compound  symmetry  measured  theory  result
IrTeBr  No. 12  -  HSE06 hybrid DFT  calculated bandgap energy 1.52 eV
TiCoAs2  No. 164  -  r2SCAN meta-GGA  maximum magnetic moment on an individual atom 0.77 μ_B; μ_0M_s 0.23 T; abs(P(E_F)) 61 %; energy of the lowest non-ferromagnetic order relative to the ferromagnetic state 16.8 meV per magnetic atom
LuTaO4  No. 4  LuTaO4 (P2/c): volume = 11.92 Å³/atom (diffraction)  DFT (PBE)  cell volume per atom 11.9 Å³/atom
B3 BeSe  -  -  r2SCAN+rVV10  lowest zone-centre optical mode frequency 502 cm^-1; ω_max(Γ) with LO–TO splitting 579 cm^-1
MnPO4  No. 15  -  r2SCAN+U  maximum magnetic moment on an individual atom 3.32 μ_B; μ_0M_s 0.70 T; energy of the lowest non-ferromagnetic order relative to the ferromagnetic state 5 meV per magnetic atom
LiMnGa2O5  C2/m  -  r2SCAN+U  crystal density 5.20 g/cm³; ΔE vs. competing phases 40 meV per atom
MgRh6Sb4  No. 187  -  r2SCAN meta-GGA  crystal density 9.26 g/cm³; cohesive energy per atom 4.41 eV per atom; DOS at E_F 0.45 per eV per atom
PdPtCuGa  No. 129  -  r2SCAN meta-GGA  E_f -0.48 eV per atom
LiInO2  No. 227  -  r2SCAN meta-GGA  bulk modulus B 108 GPa
AuAsTe  No. 19  -  HSE06 hybrid DFT  calculated direct gap E_g^dir 0.96 eV
MnU2O6  No. 12  -  r2SCAN+U  calculated direct gap E_g^dir 0.48 eV
Li2ReI6  No. 189  -  r2SCAN+rVV10  magnetic moment per atom 0.33 μB/atom